## alpha-Ti
optB88-vdW results
volume: 17.0 Å³ per atom
lab value: volume 17.64 Å³/atom (diffraction)

## orthorhombic Al3 Cu3 Hf3 Ir1 Ni2 (Imm2, #44)
HSE06 hybrid DFT results
volume: 14.7 Å³ per atom

## NaLiAu2F8 (C2/m)
DFT (PBEsol) results
volume: 14.4 Å³ per atom

## trigonal Au2 Cu9 Pt1 (P-3m1, #164)
r2SCAN+SOC results
volume: 12.8 Å³ per atom